formula & space group & experimental value & theory & mean atomic volume [Å³ per atom] \\
\hline
half-Heusler ScPtSb & - & - & DFT (r2SCAN) & 21.4 \\
hexagonal AlB3N4 & P-6m2 & - & rVV10 & 10.7 \\
trigonal HfSiC2 & P3m1 & - & PET-OMAD-S (machine-learned potential) & 13.0 \\
In2TaSbO8 & Cm & - & SevenNet-0+D3(BJ) (machine-learned potential) & 13.0 \\
monoclinic In5GaSb3As3 & Cm & - & TPSS & 31.4 \\
monoclinic CdHg4STe4 & Cm & - & PET-MAD-S 1.6 (machine-learned potential) & 33.4 \\
tetragonal YInN2 & P4/mmm & - & PET-OMat-S (machine-learned potential) & 14.0 \\
tetragonal ScNi2Si2 & I4/mmm & - & DFT-PBE & 14.0 \\
epsilon-Ag3Sn & Pmmn & volume 18.49 Å³/atom (diffraction) & PET-OMAD-S (machine-learned potential) & 18.1 \\
orthorhombic HfZrTi6O16 & Pmmm & - & TPSS & 11.2 \\
monoclinic ScNbS4 & P2/m & - & optB88-vdW & 21.1 \\
tetragonal Bi2OS2 & P4/nmm & - & PBE+D3(BJ) & 21.6 \\
tetragonal Pt3Te2 & I4/mmm & - & PBE+D3(BJ) & 20.6 \\
zinc-blende ZnSe & F-43m & volume 22.76 Å³/atom (diffraction) & CHGNet 0.3.0+D3(BJ) (machine-learned potential) & 22.7 \\
triclinic Ta3Al2SiC5 & P1 & - & RPBE & 11.3 \\
rhombohedral GaAlN2 & R3m & - & DFT-PBEsol & 10.9 \\